- monoclinic RbAgZnSe2 (C2/m), Pb_Ag, 1 in every 6 substituted: PET-OMat-S (machine-learned potential) substitution energy 0.68 eV
- cubic Mn3Si (Fm-3m): r²SCAN+rVV10 (remark: doubtful: the run may have ended in a false, metastable or unconverged electronic or spin state) density of states within about 0.4 eV of the Fermi level 0.600 states/eV per atom, spin polarisation near the Fermi level -42.04 %, largest spin moment on one atom 1.647 μB [experiment: ordered moment = 0.19 μB (single crystal, for Mn, single-crystal neutron diffraction)]
- trigonal MgZn2N2 (P-3m1), (10-11) surface, film thickness 7.7 Å: PBEsol surface energy 1.10 J/m2
- Ag3In2Sn2 (C2/m), (110) surface, 9.0 Å film: PET-MAD-S 1.6 (machine-learned potential) surface energy 0.50 J/m2